[rSCAN] hexagonal HfC (hafnium(IV) carbide) (space group P63/mmc, hexagonal): D(E) averaged from about 0.2 eV below to about 0.2 eV above E_F = 0.203 states/eV per atom
[PET-OMat-S (machine-learned potential)] monoclinic Pd2Ir2GeSi3 (space group Pm, monoclinic): atomic volume = 15 Å³/atom
[r²SCAN] WSi2 (space group P4/mmm) (remark: without LO-TO splitting): maximum zone-center phonon frequency (no LO-TO splitting) = 484 1/cm [experiment: WSi2 (I4/mmm): highest zone-centre phonon 450 cm⁻¹ (film, Raman scattering)]
[CHGNet 0.3.0 (machine-learned potential)] wurtzite aluminium arsenide, biaxially strained by +3% in the (0001) plane, cell otherwise fixed: energy relative to the unstrained structure = 16.51 meV atom⁻¹, average in-plane stress (tensile positive) = 3.390 GPa
[GGA-PBE] orthorhombic Al3P2As (space group Imm2, orthorhombic), (001) biaxial strain, ε = +0.8%: atomic volume = 22 Å³/atom
[PET-MAD-S 1.6 (machine-learned potential)] rhombohedral CdHg4S5 (space group R3m, rhombohedral): elastic constant C44 = 10.33 GPa
[PET-OMat-S (machine-learned potential)] monoclinic RuPtGeSi (space group P21, monoclinic): formation energy per atom = -0.4 eV per atom
[GGA-PBEsol] hexagonal HfMoN2 (space group P-6m2, hexagonal), under uniaxial strain of -1.6% in the [1-100] direction: atomic volume = 12 Å³/atom
[r²SCAN] trigonal HfSiC2 (space group P3m1, trigonal): formation energy per atom = -0.2 eV per atom
[GGA-PBEsol] beta-trilithium vanadate, pressure: 12 GPa (remark: doubtful): electron effective mass = 3.18 m₀
[PET-OMAD-S (machine-learned potential)] orthorhombic CoNi3Si8 (space group Pmmm, orthorhombic), (001) biaxial strain, ε = -1%: atomic volume = 13 Å³/atom
[PBE0@PBE] orthorhombic Sn3HfF10 (space group Pmmm, orthorhombic), pressure: 6 GPa: computed minimum direct band gap = 4.088 eV